LiSi2N3 [Cmc21], +1.12% shear strain between [100] and [001] by DFT (LDA) => low-frequency dielectric constant 9
zinc blende cadmium(II) sulfide [F-43m, cubic] by DFT-PBE (remark: doubtful) => low-frequency dielectric constant 10 [measured: CdS (wurtzite, zincblende): static permittivity = 8.9 (300 K)]
hexagonal HfSiC2 [P6_3mc, hexagonal], +0.8% (0001) biaxial strain by DFT-PBEsol (remark: doubtful) => low-frequency dielectric constant 19
tetragonal Ba2ZrSnO6 [P4/mmm, tetragonal], -1.5% [001] uniaxial strain by DFT-PBEsol => low-frequency dielectric constant 33
wurtzite boron phosphide [P6_3mc, hexagonal], at a pressure of 7.5 GPa by DFT-PBEsol => low-frequency dielectric constant 9 [measured: BP (cubic, F-43m) at ambient pressure: static permittivity = 11 (298 K)]
hexagonal ZnS (zinc(II) sulfide) [P6_3/mmc, hexagonal] by DFT-PBEsol => low-frequency dielectric constant 80 [measured: ZnS (phase not stated): static permittivity = 8.3 (bulk value)]
hexagonal ordered InGa0.5Al0.5O3 [P-6m2, hexagonal], +2% (11-20) biaxial strain by DFT-PBEsol => low-frequency dielectric constant 12
rhombohedral ordered Mg0.5Cd0.5S [R-3m, rhombohedral], -0.8% [11-20] uniaxial strain by DFT-PBE => low-frequency dielectric constant 25
B3AlN4 [P3m1] by DFT-PBEsol => low-frequency dielectric constant 9
rhombohedral ScAl3O6 [R3, rhombohedral] by DFT-PBEsol => low-frequency dielectric constant 13
orthorhombic silicon disulfide [Ibam, orthorhombic], +1.6% (001) biaxial strain by PBE+D3(BJ) => low-frequency dielectric constant 5
RbCl [Pm-3m], +2.4% biaxial strain in the (110) plane by DFT-PBEsol => low-frequency dielectric constant 9 [measured: unstrained RbCl (NaCl structure, Fm-3m): static permittivity = 4.9 (300 K, 500 Hz to 20 MHz)]
trigonal CaMg2As2 [P-3m1, trigonal], -0.8% (0001) biaxial strain by DFT-PBEsol => low-frequency dielectric constant 15
alpha-quartz silicon dioxide, ε_biax = -3% in the (0001) plane, all other strains zero by DFT-PBEsol => low-frequency dielectric constant 5 [measured: unstrained SiO2 (quartz, P3121): static permittivity = 4.6 (298 K, at 1 MHz)]
orthorhombic BiSbO4 (bismuth antimonate) [Cmmm, orthorhombic] by DFT-PBE => low-frequency dielectric constant 24 [measured: BiSbO4 (C2/c): static permittivity = 19.3 (powder, microwave dielectric measurement)]
GaAlN2 [P3m1], +2.25% biaxial strain in the (0001) plane by DFT-PBE => low-frequency dielectric constant 10